First-principles data

TiNb2MoN4 (P3m1), +0.5% biaxial strain in the (11-20) plane / GGA-PBEsol / cell volume per atom 10 Å³/atom
rocksalt TaC (Fm-3m, No. 225) / RPBE / cell volume per atom 11 Å³/atom; vs experiment: volume 11.04 Å³/atom (diffraction)
L10 PdFe (P4/mmm, No. 123) / GGA-PBE / cell volume per atom 14 Å³/atom
θ-TaN (P-6m2, No. 187) / vdW-DF / cell volume per atom 11 Å³/atom; vs experiment: volume 10.78 Å³/atom (diffraction)
ordered CaZr0.5Ti0.5O3 (P4mm, No. 99) / GGA-PBEsol / cell volume per atom 13 Å³/atom
AlBN2 (P-6m2, No. 187) / vdW-DF-C09 (remark: doubtful: it relaxed to a cell whose proportions differ from the given one's by over 8%) / cell volume per atom 11 Å³/atom
Hf2ZrSe6 (P-3m1, No. 164) / PET-OMat-S+D3(BJ) (machine-learned potential) / cell volume per atom 24 Å³/atom
alpha-ZrNBr, biaxial ε∥ = +0.8%, (001) plane / MACE-MPA-0+D3(BJ) (machine-learned potential) / cell volume per atom 21 Å³/atom; vs experiment: unstrained ZrNBr (Pmmn): volume 21.37 Å³/atom (diffraction)
wurtzite InSb (P63mc, No. 186), uniaxial strain ε = -1.5% along [1-100] / GGA-PBEsol / cell volume per atom 34 Å³/atom; vs experiment: unstrained InSb (F-43m): volume 34.12 Å³/atom (diffraction)
chalcopyrite CuInSe2 (I-42d), +0.5% biaxial strain in the (110) plane / PET-OMAD-S (machine-learned potential) / cell volume per atom 24 Å³/atom; vs experiment: unstrained CuInSe2 (I-42d): volume 24.29 Å³/atom (diffraction)
ordered WSe0.75Te1.25 (P3m1, No. 156) / rev-vdW-DF2 / cell volume per atom 24 Å³/atom
Th2Zn17-type Th2Co17, uniaxial strain ε = -3% along [11-20] / GGA-PBEsol / cell volume per atom 12 Å³/atom
InH2F (P4/mmm, No. 123), uniaxial strain ε = +1.5% along [001] / GGA-PBEsol / cell volume per atom 15 Å³/atom
FeNiBP (Pm), at 6 GPa / GGA-PBE / cell volume per atom 10 Å³/atom
TaMo3Se8 (P-6m2, No. 187), biaxial ε∥ = -0.8%, (0001) plane / GFN1-xTB (tight binding) / cell volume per atom 20 Å³/atom
Fe2Pt3Ni3 (P-4m2, No. 115), biaxial ε∥ = -2%, (001) plane / EAM (force field) / cell volume per atom 12 Å³/atom